DFT results

GeBiSbTe4 [R3m], -1.5% biaxial strain in (0001), no Poisson relaxation by rev-vdW-DF2 (remark: doubtful: the gap is so narrow that the bands may be inverted) => mh* (harmonic average over directions) 0.326 mₑ
LiH4GaO4 [P2/m] by PBE+D3(BJ) => volume per atom 8 Å3/atom
Sr2FeO3F [P4/nmm], biaxially strained by -0.5% in the (001) plane by MACE-MPA-0 (machine-learned potential) => strain energy 0.413 meV atom⁻¹, mean in-plane stress (negative in compression) -0.913 GPa
Au [Fm-3m] by r2SCAN => B0 155 GPa; vs experiment: bulk modulus = 166 GPa (298 K)
SnSi4Ge5 [R3m] by GFN1-xTB (tight binding) => DOS near EF (about ±0.2 eV) 0.066 states/eV per atom
tetragonal moly disilicide, +1.6% strain applied along the [110] axis by PET-OMAD-S (machine-learned potential) => strain energy 3.937 meV atom⁻¹, axial stress under uniaxial loading (tensile positive) 5.891 GPa
InGaSe2 (indium gallium selenide) [I222], biaxially strained by +1% in the (001) plane by PBE => cell parameter a 6.684 Å, b-axis length 8.074 Å, lattice constant c 8.021 Å, density ρ 5.255 g cm⁻³, mean NN distance 2.711 Å, shortest In–neighbor distance in the first coordination shell 2.645 Å
HfZr2TiSi4 (hafnium zirconium titanium silicide) [Pmm2], at 12 GPa by WC => DOS near EF (about ±0.2 eV) 0.463 states/eV per atom
Ba2ZrSnO6 [P4/mmm] by HSE06@PBE => theoretical Eg^dir 3.946 eV; vs experiment: BaZr0.5Sn0.5O3 (alloy, Pm-3m): band gap = 4.2 eV (UV-vis diffuse reflectance at room temperature)
MgZn2SSe2 [P-3m1] by PET-OMat-S (machine-learned potential) => B0 64 GPa
SiGe [R-3m], +0.5% uniaxial strain along [0001] by LDA (remark: doubtful: the gap is so narrow that the bands may be inverted) => mh* (harmonic average over directions) 0.147 mₑ
1T-niobium(IV) telluride [P-3m1] by LDA => DOS near EF (about ±0.2 eV) 0.658 states/eV per atom, average Fermi velocity 4.560 10⁵ m/s
Ga2SeS [P-6m2], ordered P-6m2 structure with 0% unlike-atom pairs by MACE-MPA-0+D3(BJ) (machine-learned potential) => relative energy taking the P-6m2 atomic ordering with 33% unlike-species pairs as zero -3.146 meV atom⁻¹
Ga2AlN3 (gallium aluminum nitride) [Cm], +1.5% strain applied along the [100] axis by PBEsol => effective mass of electrons 0.21 mₑ
RuAsS [P2_1/c], at the lattice parameters of FeAsS by r²SCAN+rVV10 => theoretical Eg^dir 1.548 eV
Bi2ScIn3Sb2Te12, atomically thin sheet by HSEsol => theoretical Eg^dir 0.437 eV
Ni-Ga-Al compound Ni6GaAl [P4/mmm] by r2SCAN => DOS near EF (about ±0.2 eV) 0.579 states/eV per atom, electron spin polarization in an energy window around EF -62.29 %, max. atomic spin moment ms 0.337 Bohr magnetons
AgBiO2 (silver bismuth oxide) [R-3m] by r2SCAN => volume per atom 18 Å3/atom
CuSn5O6 (copper tin oxide) [Cm] by PBE => E_f -1.1 eV/atom
AlMoCo6 [P-6m2], +1.6% biaxial strain in the (11-20) plane by EAM (force field) => strain energy 3.704 meV atom⁻¹, mean in-plane stress (negative in compression) 3.164 GPa
TaNbCN [Cm] by PBEsol => E_f -1.0 eV/atom
Ta-Nb-Bi compound TaNb2Bi3 [Cm] by PET-OMat-S+D3(BJ) (machine-learned potential) (remark: without LO-TO splitting) => ω_max(Γ) 215 cm^-1
RuNiGeSi [Pmn2_1] by SevenNet-l3i5 (machine-learned potential) => B0 179 GPa
Ge2SiN4 [Pm], +3% biaxial strain in (001), no Poisson relaxation by SevenNet-l3i5+D3(BJ) (machine-learned potential) => strain energy 27.81 meV atom⁻¹, mean in-plane stress (negative in compression) 11.94 GPa
GeSi3 [R3m] by optB86b-vdW (remark: without LO-TO splitting) => ω_max(Γ) 488 cm^-1; vs experiment: Si0.75Ge0.25 (diamond-type random alloy, Fd-3m): highest zone-centre phonon = 502 cm⁻¹ (film, 300 K, Raman scattering)
osmium sesquisilicide [Pbcn], biaxially strained by +3% in the (001) plane by r2SCAN => effective mass of electrons 0.46 mₑ
Cr3FeO6 [R3] by rigid-ion Morse (force field) => lowest Γ-point phonon frequency excluding acoustic modes (imaginary reported as negative) 229.1 cm^-1
InGaO3 (indium gallium oxide) [I4/mcm], at 5 GPa by PET-OMat-S (machine-learned potential) => volume per atom 11 Å3/atom; vs experiment: InGaO3 (P63/mmc) at ambient pressure: volume = 11.42 Å³/atom (diffraction)
TaSi2C3 [P3m1], biaxially strained by +0.5% in the (0001) plane by PBEsol => volume per atom 12 Å3/atom
Bi3TeSe2 [P-3m1], biaxially strained by -3% in the (0001) plane by PET-OMat-S+D3(BJ) (machine-learned potential) => volume per atom 30 Å3/atom
Pb2ZrNbO6 (lead zirconium niobium oxide) [P4/mmm], +2.4% strain applied along the [100] axis by PBEsol => lattice constant c 4.084 Å, density ρ 8.384 g cm⁻³, mean NN distance 2.182 Å, shortest Pb–neighbor distance in the first coordination shell 2.842 Å, distance from Pb to its farthest first-shell neighbor 2.962 Å, average Poisson strain -0.989 %
Mg4PbSiO8 [F-43m], biaxially strained by +1% in the (111) plane by PBEsol => volume per atom 11 Å3/atom